Simulation summary

| Formula | Space group | Theory | Result | experiment |
|---|---|---|---|---|
| vacancy-ordered double perovskite Cs2TeBr6 | Fm-3m | PBE+D3 | volume 37 Å³ per atom | volume = 35.85 Å³/atom (diffraction) |
| fcc nickel | - | HSE06 | lattice constant a 3.510 Å | a = 3.52 Å |